Calculated properties

orthorhombic Ag2 Ga1 Y2 [Cmmm] by MACE-MPA-0 (machine-learned potential) => formation energy per atom -0.38 eV per atom
tetragonal Se3 Sr1 [P-42_1m], at the lattice parameters of SrS3 by GW (G0W0@HSE06) => theoretical E_g (direct) 2.441 eV
monoclinic C2 Ta1 Ti2 [C2/c] by PBEsol => elastic Debye temperature θ_D 584.2 K
cubic Cu1 Ni1 Te1 [F-43m], -1% biaxial strain parallel to (001) by LDA (remark: without LO-TO splitting) => highest-frequency Γ mode without LO–TO splitting 232 1/cm
cubic Ag1 Pd2 Zn1 [Fm-3m], at a pressure of 8 GPa by PET-OMAD-S (machine-learned potential) (remark: without LO-TO splitting) => highest-frequency Γ mode without LO–TO splitting 225 1/cm
tetragonal Ag1 Cd1 Cu1 Se4 Sn1 [I-4] by PET-OMat-S (machine-learned potential) => volume 27.0 Å³ per atom
HgSiAsH [P3m1] by rev-vdW-DF2 => lowest zone-center optical phonon frequency (negative if imaginary) 19.03 1/cm
Ga4AlAs2Sb3 [Imm2] by PET-OMat-S (machine-learned potential) => formation energy per atom -0.21 eV per atom
monoclinic Bi2 Sb1 Sc1 Se2 Te4 [Pm] by SevenNet-0+D3(BJ) (machine-learned potential) => volume 30.1 Å³ per atom
monoclinic Bi2 Ca2 O7 [C2/m] by PBEsol => elastic Debye temperature θ_D 259.5 K
monoclinic Mg1 O3 Si1 [C2/m] by rigid-ion Morse (force field) => volume 10.2 Å³ per atom [lab value: Mg1 O3 Si1 (Pbca): volume 10.42 Å³/atom (diffraction)]
hexagonal P1 Ti1 [P-6m2] by r2SCAN (remark: without LO-TO splitting) => highest-frequency Γ mode without LO–TO splitting 337 1/cm
CsCl-type PdAl by MS2 => formation energy per atom -0.91 eV per atom [lab value: PdAl (phase not stated): formation enthalpy -0.95 eV/atom]
HgIn2SeTe3 [P1] by HSE06 => density 6.108 g cm⁻³, mean NN distance 2.716 angstrom, length of lattice vector a 6.266 angstrom, length of lattice vector b 6.277 angstrom, lattice constant c 7.558 angstrom, ⟨d_NN⟩ (In site, 4-fold coordination) 2.762 angstrom
rhombohedral Sb1 Sc2 Se1 [R3m], at the lattice parameters of Sc2SbTe by PBEsol => D(E) averaged from about 0.2 eV below to about 0.2 eV above E_F 0.725 states/eV per atom, ⟨v_F⟩ 2.632 10⁵ m/s, directionally averaged bare plasma frequency 2.679 eV, intraband plasma frequency ω_p (E ∥ ab) 3.025 eV, c-axis Drude plasma frequency 1.797 eV, direction-averaged resistivity scaling figure of merit (ρ_0λ) 19.77 10⁻¹⁶ Ω m²
ErPtBi [F-43m] by HSE12 => D(E) averaged from about 0.2 eV below to about 0.2 eV above E_F 0.022 states/eV per atom, spin polarization near the Fermi level -12.64 %, maximum atom-resolved spin moment 3.027 μB
tetragonal Pd1 Ta1 [P4/nmm], -1.5% biaxial strain parallel to (001) by r2SCAN => lowest zone-center optical phonon frequency (negative if imaginary) 133.3 1/cm
delafossite PdCoO2 by PBEsol => C13 159.1 GPa, C33 578.3 GPa, C44 62.23 GPa, Voigt-Reuss-Hill Poisson ratio ν_VRH 0.330, aggregate compressional wave velocity V_P 6.586 km s⁻¹, v_t (polycrystal) 3.319 km s⁻¹
hexagonal Na3Sb, at a pressure of 8 GPa by r2SCAN => volume 23.1 Å³ per atom [lab value: Na3Sb (P63/mmc) at ambient pressure: volume 29.48 Å³/atom (diffraction)]
orthorhombic Hg1 Li2 Se2 Si1 Te2 [Fmm2], sheared by +2.4% between the [010] and [100] axes by HSE06 => mean NN distance 2.464 angstrom, d_min(Hg–first shell) 2.785 angstrom, longest Hg–X distance (X = first-shell neighbor) 2.820 angstrom
orthorhombic Ni1 Si3 Sr1 [Fmm2] by MACE-MPA-0 (machine-learned potential) => largest normal-mode wavenumber at the simulation cell's Brillouin-zone center 331.9 1/cm
NaO3 [P21] by r2SCAN => lowest zone-center optical phonon frequency (negative if imaginary) 79.90 1/cm
PdCu2 [C2/m], at 2 GPa by EAM (force field) (remark: without LO-TO splitting) => highest-frequency Γ mode without LO–TO splitting 254 1/cm
orthorhombic Ga1 O1 [Immm] by HSE06 => theoretical band-gap energy 3.01 eV